First-principles data

r²SCAN+rVV10 run on NF3 (P-3) finished: V/N = 13 Å3/atom
r2SCAN run on Mg2AlO2(BO3) (Pbam) finished: magnetization M = 0.0 Bohr magnetons per atom
r²SCAN's bands fitted to HSE06's (with spin-orbit coupling) run on monoclinic ZnSb2 (P21/c, monoclinic), temperature: 300, bands: hse06, carriers: holes, doping: 19 finished: HSE06 band gap of the underlying bands, including spin–orbit coupling = 0.80 eV
r²SCAN+U run on orthorhombic nickel(II) selenate (Cmcm, orthorhombic) finished: V/N = 12 Å3/atom; vs experiment: volume 11.58 Å³/atom (diffraction)